Q: What does hybrid DFT (HSE06) give for SrLaAuSTe2 (Cmcm) (+1.6% biaxial strain in the (001) plane)?
A: The calculated smallest valence-to-conduction band gap at the same k-point is 1.427 eV.

Experimentally, Ru2Ge3 (tetragonal high-temperature phase, P-4c2) at ambient pressure has a band gap of 0.34 eV (high-temperature phase, gap derived from resistivity, resistivity vs temperature).
Task: estimate the MN12-SX result for high-temperature Ru2Ge3 (P = 12 GPa).
Answer: calculated smallest valence-to-conduction band gap at the same k-point 1.276 eV

Task: estimate the r2SCAN+rVV10 result for Zn2SiGeSe6 (R3).
Answer: calculated smallest valence-to-conduction band gap at the same k-point 0.707 eV

Task: estimate the DFT (LDA) result for RbNbO3 (R3m) (on the lattice of KNbO3).
Answer: calculated smallest valence-to-conduction band gap at the same k-point 3.005 eV

Task: estimate the TASK result for ScSn3C3N (Pm).
Answer: calculated smallest valence-to-conduction band gap at the same k-point 2.189 eV

Q: What does r2SCAN+rVV10 give for GaAsO4 (C222_1) (lattice parameters set to GaPO4 values)?
A: The calculated smallest valence-to-conduction band gap at the same k-point is 4.028 eV.

Q: What does MGGAC give for PtSeSO8 (Cm) ((010) in-plane biaxial strain of -0.8%)?
A: The calculated smallest valence-to-conduction band gap at the same k-point is 2.850 eV.

Task: estimate the hybrid DFT (HSE06) result for KSnH (P2_1/m).
Answer: calculated smallest valence-to-conduction band gap at the same k-point 0.848 eV

Task: estimate the HSE03 result for CdHgS2 (Pmc2_1).
Answer: calculated smallest valence-to-conduction band gap at the same k-point 1.091 eV

Q: What does SCAN+rVV10 give for InSi3C3N (Pm)?
A: The calculated smallest valence-to-conduction band gap at the same k-point is 3.016 eV.

Task: estimate the rVV10 result for AsSb3Se4Te2 (R3m) (remark: doubtful: the gap is so narrow that the bands may be crossed or inverted).
Answer: calculated smallest valence-to-conduction band gap at the same k-point 0.130 eV

Q: What does hybrid DFT (HSE06) give for SnSiO4 (I-4) (uniaxial strain ∥ [100]: -1.2%)?
A: The calculated smallest valence-to-conduction band gap at the same k-point is 5.441 eV, the strain-induced change in total energy is 0.525 meV atom⁻¹ and the axial stress under uniaxial loading (tensile positive) is -0.465 GPa.

Q: What does r2SCAN+D3(BJ) give for Mg2SnSiN4 (I-42m)?
A: The calculated smallest valence-to-conduction band gap at the same k-point is 2.428 eV.

Q: What does evGW0@r2SCAN give for In2Al3As5 (R3m)?
A: The calculated smallest valence-to-conduction band gap at the same k-point is 1.725 eV.

Q: What does evGW@r2SCAN give for Ba2LaTaO6 (R-3)?
A: The calculated smallest valence-to-conduction band gap at the same k-point is 6.012 eV.

Task: estimate the DFT (r2SCAN) result for Cd3Mg3S4Te2 (P3m1).
Answer: calculated smallest valence-to-conduction band gap at the same k-point 1.105 eV

Task: estimate the mBJ result for LiZn2GaO4 (I-42m).
Answer: calculated smallest valence-to-conduction band gap at the same k-point 3.701 eV

Task: estimate the hybrid DFT (HSE06) result for Mg3CdO4 (Pmmm).
Answer: calculated smallest valence-to-conduction band gap at the same k-point 4.374 eV

Q: What does DFT (LDA) give for ScPO4 (Cmmm)?
A: The calculated smallest valence-to-conduction band gap at the same k-point is 1.090 eV.

Q: What does PBE0-1/3 give for BaZnO2 (Cmcm)?
A: The calculated smallest valence-to-conduction band gap at the same k-point is 5.337 eV.

Q: What does hybrid DFT (HSE06) give for Ga4BAs5 (I-4m2)?
A: The calculated smallest valence-to-conduction band gap at the same k-point is 1.272 eV.

Task: estimate the hybrid DFT (HSE06) result for KSnP (P3m1).
Answer: calculated smallest valence-to-conduction band gap at the same k-point 1.468 eV

Task: estimate the DD-RSH-CAM result for Ga4Se3S5 (P1) (ε_biax = +2.4% in the (001) plane, all other strains zero).
Answer: calculated smallest valence-to-conduction band gap at the same k-point 2.231 eV

Q: What does hybrid DFT (HSE06) give for SiGe (I2_12_12_1)?
A: The calculated smallest valence-to-conduction band gap at the same k-point is 1.240 eV.

Task: estimate the DFT (r2SCAN) result for Lu2BiSbO6 (R3) (-1% biaxial strain in the (0001) plane).
Answer: calculated smallest valence-to-conduction band gap at the same k-point 3.760 eV

Experiment gives BN (hexagonal (h-BN), P63/mmc) a smallest direct gap of 6.45 eV (film, doped, 300 K, photocurrent excitation spectroscopy).
Task: estimate the hybrid DFT (HSE06) result for BN (F-43m) (+0.75% shear strain between [110] and [001]).
Answer: calculated smallest valence-to-conduction band gap at the same k-point 10.52 eV, strain-induced change in total energy 0.491 meV atom⁻¹ and shear stress σs 3.609 GPa

Task: estimate the DSH result for MgAg2SnS4 (P-42m).
Answer: calculated smallest valence-to-conduction band gap at the same k-point 2.245 eV

Q: What does RS-DDH give for B2NP (P-4m2) (+3% biaxial strain in the (110) plane)?
A: The calculated smallest valence-to-conduction band gap at the same k-point is 2.075 eV.

Measurements on GaAl3N4 (alloy, P63mc) find a band gap of 5.2 eV (film, doped, 295 K, photoluminescence).
Q: What does rSCAN give for GaAl3N4 (Amm2) (uniaxial strain ∥ [100]: -1%)?
A: The calculated smallest valence-to-conduction band gap at the same k-point is 3.883 eV.

Task: estimate the LC-ωPBE result for anhydrite II (CaSO4) (uniaxial strain ∥ [100]: -0.8%).
Answer: calculated smallest valence-to-conduction band gap at the same k-point 14.42 eV

Q: What does hybrid DFT (HSE06) give for Cd4HgSTe4 (R3m)?
A: The calculated smallest valence-to-conduction band gap at the same k-point is 0.707 eV.

Experiment gives Ga3AlN4 (alloy, P63mc) a band gap of 3.95 eV (film, 106 nm, 300 K, spectroscopic ellipsometry).
Task: estimate the hybrid DFT (HSE06) result for Ga3AlN4 (R3m).
Answer: calculated smallest valence-to-conduction band gap at the same k-point 3.448 eV